DFT results

Within r²SCAN, LaMoO4 (space group I4_1/a) is found to have a volume of 14.2 Å³ per atom.
Ca2NpN2 (space group P63/mmc) was studied in r²SCAN, where its volume equals 19.8 Å³ per atom.
Within r²SCAN+rVV10, TlNbOBr4 (space group P4) is found to have a volume of 28.9 Å³ per atom.
NaPd2AlO6 (space group C2/m) was studied in r²SCAN+rVV10, where its volume equals 12.4 Å³ per atom.
Within r²SCAN, AuIn2 (space group R-3m) is found to have a volume of 25.0 Å³ per atom. Measurements on AuIn2 (Fm-3m) find a volume of 22.91 Å³/atom (diffraction).
Within r²SCAN, CdMnCr4S8 (space group F-43m) is found to have a volume of 18.9 Å³ per atom.
SbSeI (space group Pnma) was studied in r²SCAN, where its volume equals 33.9 Å³ per atom. Experimentally, SbSeI (Pnma) has a volume of 31.15 Å³/atom (diffraction).
MgVO4H2 (space group P21/c) was studied in r²SCAN+D3, where its volume equals 7.8 Å³ per atom.
Within r²SCAN+U, MnF4 (space group I-42m) is found to have a volume of 12.8 Å³ per atom.
Ti3ZnGa4Al2 (space group Cmmm) was studied in r²SCAN, where its volume equals 15.3 Å³ per atom.
Within r²SCAN+D4, AlOF (space group Pmn21) is found to have a volume of 9.3 Å³ per atom.
La2CdMnO6 (space group P2_1/c) was studied in PBE, where its volume equals 13.3 Å³ per atom.
WSi2N4 (space group P6_3/mmc) was studied in r²SCAN+rVV10, where its volume equals 10.4 Å³ per atom.
Within r²SCAN+D4, AsTeCl (space group P6_3mc) is found to have a volume of 27.0 Å³ per atom.
Within r²SCAN, Li4AlNbO6 (space group C2) is found to have a volume of 8.8 Å³ per atom.
Within r²SCAN+rVV10, Cs5AuAs2 (space group R-3m) is found to have a volume of 38.7 Å³ per atom.
SrCaAg2P2 (space group P-3m1) was studied in HSE06, where its volume equals 22.2 Å³ per atom.
Within r²SCAN, CaRu2B2 (space group P2/m) is found to have a volume of 13.3 Å³ per atom.
CaFeO3 (space group Im-3) was studied in r²SCAN, where its volume equals 10.6 Å³ per atom.
LuAgSe2 (space group P-42_1m) was studied in r²SCAN+rVV10, where its volume equals 23.2 Å³ per atom.
MgCoNi (space group P3m1) was studied in r²SCAN, where its volume equals 13.0 Å³ per atom.
Within PBE, elpasolite Cs2AgInCl6 is found to have a volume of 30.3 Å³ per atom. In experiments on it, the volume is 28.68 Å³/atom (213 K, diffraction).
Within r²SCAN, KCd4As3 (space group R-3m) is found to have a volume of 26.4 Å³ per atom. Experiment gives it a volume of 25.91 Å³/atom (200 K, diffraction).
W4CrGaB2 (space group I4/mcm) was studied in r²SCAN, where its volume equals 12.3 Å³ per atom.
LiF (space group R3m) was studied in r²SCAN, where its volume equals 8.0 Å³ per atom. Measurements on LiF (Fm-3m) find a volume of 8.17 Å³/atom (diffraction).
CaZrSiO5 (space group P-1) was studied in r²SCAN, where its volume equals 12.8 Å³ per atom.
ThCr2Si2-type LaNi2As2 was studied in PBEsol, where its volume equals 16.7 Å³ per atom.
LiCaAuGe (space group F-43m) was studied in r²SCAN, where its volume equals 18.5 Å³ per atom.
Within r²SCAN, MgAl2SiP4 (space group Cmc21) is found to have a volume of 20.8 Å³ per atom.
LiAlB14 (space group Imma) was studied in r²SCAN, where its volume equals 7.7 Å³ per atom.
Within r²SCAN, LiCaGaN2 (space group P2_1/c) is found to have a volume of 11.7 Å³ per atom.
Within PBE, CeB5 (space group P4/mmm) is found to have a volume of 11.1 Å³ per atom.